First-principles data

compound & symmetry & system & theory & result & measured \\
\hline
Na$_4$F & #63 & - & DFT-r2SCAN & ρ$_{calc}$ 1.27 g/cm³; decomposition energy (negative if stable) 57 meV/atom; cohesion energy 2.16 eV per atom; electronic DOS g(E$_F$) 0.29 per eV per atom & - \\
GeRuO$_4$ & #65 & - & DFT-r2SCAN & G 132 GPa; E 339 GPa & - \\
Sc$_2$GeSe$_4$ & #166 & - & DFT-r2SCAN & ΔH$_f$ -1.37 eV per atom & - \\
LiBeSb(11-20) surface & #186 & - & r2SCAN+rVV10 & surface formation energy 0.88 J/m2 & - \\
Th$_3$N$_4$ & #220 & - & DFT-HSE06 & mean atomic volume 15.7 Å^3/atom & Th3N4 (R-3m): volume 16.94 Å³/atom (diffraction) \\
LiGaGe$_2$Si$_5$As$_2$ & #8 & - & r2SCAN+rVV10 & ΔH$_f$ -0.17 eV per atom & - \\
PoO$_2$ & #61 & - & HSE06+D3 & computed electronic band gap 3.46 eV & - \\
AuAlTe2 & I-42d & temperature: 600, bands: hse06, carriers: holes, doping: 19 & strained cells' levels (r2SCAN, without spin-orbit coupling) & deformation potential constant for holes 1.8 eV & - \\
BiNOF$_6$ & #205 & - & r2SCAN+rVV10 & ρ$_{calc}$ 4.67 g/cm³; decomposition energy (negative if stable) -39 meV/atom; cohesion energy 3.31 eV per atom & - \\
Ga$_4$SnO$_7$ & #31 & - & r2SCAN with the gap of HSE06, with independent particles & largest principal static electronic refractive index n(0) 1.86; effective single-oscillator energy 8.0 eV & - \\
CuZnS2 & R3m & (11-20) surface & DFT-r2SCAN & surface formation energy 0.52 J/m2 & - \\
Cd2OSe & I-42d & (101) surface & DFT-r2SCAN & surface formation energy 0.58 J/m2 & - \\
LuB3O6 & Cc & - & DFT-r2SCAN & mean atomic volume 10.8 Å^3/atom & - \\
Sc$_2$Cu$_2$In(201) surface & #127 & - & DFT-r2SCAN & work function φ 3.73 eV & - \\
ScGa$_3$O$_3$N$_2$ & #194 & temperature: 300 & Boltzmann equation in PET-MAD, on a structure that the potential relaxed and DFT didn't & MLIP-BTE fraction of phonon thermal conductivity arising from intermode tunneling at 300 K 1.63 %; 4ph share of the total scattering rate of heat-carrying phonons at 300 K (phonon BTE with an ML potential) 5.2 %; phonon mean free path at 50% cumulative lattice thermal conductivity at 300 K (BTE, machine-learning potential) 66.0 nm; aa component of the lattice thermal conductivity tensor at 300 K (phonon Boltzmann equation, ML interatomic potential) 28.75 W m-1 K-1; MLIP-BTE κ$_l$ ∥ b at 300 K 28.75 W m-1 K-1; c-axis lattice thermal conductivity at 300 K from the Boltzmann transport equation with a machine-learned potential 15.64 W m-1 K-1 & - \\
emplectite (BiCuS$_2$) & - & - & derived from AMSET without the carriers' screening of phonons (r2SCAN's bands fitted to HSE06's, with spin-orbit coupling), and from the phonons' Boltzmann equation (r2SCAN+rVV10) & peak n-type ZT at 600 K with the lattice thermal conductivity scaled from 300 K 0.6 & - \\